Computed values

Q: What does PET-OMat-S (machine-learned potential) give for In2AlAsSb2 (I-4m2)?
A: The mean lattice thermal conductivity at 300 K is 11.49 W/(m K), the lattice thermal conductivity across the c axis at 300 K is 12.70 W/(m K) and the mean lattice thermal conductivity at 300 K with a single isotope of each element is 11.55 W/(m K).

Task: estimate the r²SCAN result for ZnMg<sub>3</sub>O<sub>4</sub> (Cmmm, orthorhombic) ((001) in-plane biaxial strain of -1%).
Answer: mean lattice thermal conductivity at 300 K 23.64 W/(m K) and mean lattice thermal conductivity at 300 K with a single isotope of each element 24.75 W/(m K)

Q: What does PET-OMat-S (machine-learned potential) give for NaScSe2 (P-3m1)?
A: The mean lattice thermal conductivity at 300 K is 3.580 W/(m K), the lattice thermal conductivity across the c axis at 300 K is 4.574 W/(m K), the lattice thermal conductivity along the c axis at 300 K is 1.593 W/(m K) and the mean lattice thermal conductivity at 300 K with a single isotope of each element is 3.636 W/(m K).

Q: What does PET-OMat-S (machine-learned potential) give for gallium orthophosphate (I-4, tetragonal)?
A: The mean lattice thermal conductivity at 300 K is 9.025 W/(m K), the lattice thermal conductivity across the c axis at 300 K is 9.687 W/(m K), the lattice thermal conductivity along the c axis at 300 K is 7.702 W/(m K) and the mean lattice thermal conductivity at 300 K with a single isotope of each element is 9.055 W/(m K).

Task: estimate the PBEsol result for RhTiLiGe (F-43m, cubic) (remark: doubtful: two programs disagree under PBEsol).
Answer: mean lattice thermal conductivity at 300 K 20.35 W/(m K) and mean lattice thermal conductivity at 300 K with a single isotope of each element 21.57 W/(m K)

Task: estimate the PET-MAD-S 1.6+D3(BJ) (machine-learned potential) result for InAgZn<sub>2</sub>Te<sub>4</sub> (I-42m, tetragonal).
Answer: mean lattice thermal conductivity at 300 K 3.644 W/(m K), lattice thermal conductivity across the c axis at 300 K 3.862 W/(m K), lattice thermal conductivity along the c axis at 300 K 3.209 W/(m K) and mean lattice thermal conductivity at 300 K with a single isotope of each element 3.679 W/(m K)

Q: What does r²SCAN give for Al<sub>3</sub>GaN<sub>4</sub> (Amm2, orthorhombic) ((001) in-plane biaxial strain of -0.5%)?
A: The mean lattice thermal conductivity at 300 K is 137.5 W/(m K) and the mean lattice thermal conductivity at 300 K with a single isotope of each element is 144.3 W/(m K).

Task: estimate the PET-MAD-S 1.6 (machine-learned potential) result for boron subphosphide (R-3m, rhombohedral) (external pressure of 10 GPa).
Answer: mean lattice thermal conductivity at 300 K 157.6 W/(m K), lattice thermal conductivity across the c axis at 300 K 169.6 W/(m K), lattice thermal conductivity along the c axis at 300 K 133.6 W/(m K) and mean lattice thermal conductivity at 300 K with a single isotope of each element 175.3 W/(m K)
In the lab, B6P (R-3m) at ambient pressure shows a thermal conductivity of 0.38 W/(cm K) (polycrystal, 298 K, impure oligocrystalline sample). In the lab, B6P (boron carbide type, R-3m) at ambient pressure shows a thermal conductivity of 38 W/(m K) (polycrystal, 300 K).

Q: What does PET-OMat-S+D3(BJ) (machine-learned potential) give for Ga4PSb3 (P-4m2)?
A: The mean lattice thermal conductivity at 300 K is 13.83 W/(m K), the lattice thermal conductivity across the c axis at 300 K is 15.17 W/(m K), the lattice thermal conductivity along the c axis at 300 K is 11.14 W/(m K) and the mean lattice thermal conductivity at 300 K with a single isotope of each element is 14.07 W/(m K).

Task: estimate the PET-OMat-S (machine-learned potential) result for B<sub>3</sub>N<sub>2</sub>P (I-4m2, tetragonal) (external pressure of 10 GPa).
Answer: mean lattice thermal conductivity at 300 K 216.1 W/(m K), lattice thermal conductivity across the c axis at 300 K 250.8 W/(m K) and mean lattice thermal conductivity at 300 K with a single isotope of each element 239.5 W/(m K)

Q: What does PET-OMat-S (machine-learned potential) give for gallium antimonide-I?
A: The mean lattice thermal conductivity at 300 K is 24.62 W/(m K) and the mean lattice thermal conductivity at 300 K with a single isotope of each element is 25.16 W/(m K).
In experiments on it, the thermal conductivity is 0.33 W/(cm K) (cubic, 300 K).

Q: What does PET-MAD-S 1.6 (machine-learned potential) give for AlInN<sub>2</sub> (P3m1, trigonal) (uniaxial strain ε = +1% along [0001])?
A: The mean lattice thermal conductivity at 300 K is 98.17 W/(m K), the lattice thermal conductivity across the c axis at 300 K is 106.8 W/(m K), the lattice thermal conductivity along the c axis at 300 K is 81.01 W/(m K) and the mean lattice thermal conductivity at 300 K with a single isotope of each element is 99.21 W/(m K).

Q: What does r²SCAN give for wurtzite zinc telluride (shear strain of +1.12% between the [0001] and [1-100] directions)?
A: The mean lattice thermal conductivity at 300 K is 15.26 W/(m K), the lattice thermal conductivity across the c axis at 300 K is 15.52 W/(m K), the lattice thermal conductivity along the c axis at 300 K is 14.75 W/(m K) and the mean lattice thermal conductivity at 300 K with a single isotope of each element is 15.81 W/(m K).
Measurements on unstrained ZnTe (F-43m) find a thermal conductivity of 18 W/(m K) (300 K). Measurements on unstrained ZnTe (cubic, F-43m) find a thermal conductivity of 0.18 W/(cm K), or 18 W/(m K) (300 K).

Q: What does PET-MAD-S 1.6 (machine-learned potential) give for GeSiO<sub>4</sub> (Cmmm, orthorhombic)?
A: The mean lattice thermal conductivity at 300 K is 49.98 W/(m K) and the mean lattice thermal conductivity at 300 K with a single isotope of each element is 52.37 W/(m K).

Q: What does r²SCAN give for aluminum thiophosphate (I-4, tetragonal) ((001) in-plane biaxial strain of +1.5%) (remark: doubtful: two programs disagree under PBEsol)?
A: The mean lattice thermal conductivity at 300 K is 8.930 W/(m K), the lattice thermal conductivity across the c axis at 300 K is 8.537 W/(m K), the lattice thermal conductivity along the c axis at 300 K is 9.718 W/(m K) and the mean lattice thermal conductivity at 300 K with a single isotope of each element is 9.012 W/(m K).

Q: What does PBEsol give for Pb<sub>2</sub>HgMgP<sub>4</sub> (I-4, tetragonal) (remark: doubtful: two programs disagree under PBEsol)?
A: The mean lattice thermal conductivity at 300 K is 4.284 W/(m K), the lattice thermal conductivity across the c axis at 300 K is 4.352 W/(m K) and the mean lattice thermal conductivity at 300 K with a single isotope of each element is 4.320 W/(m K).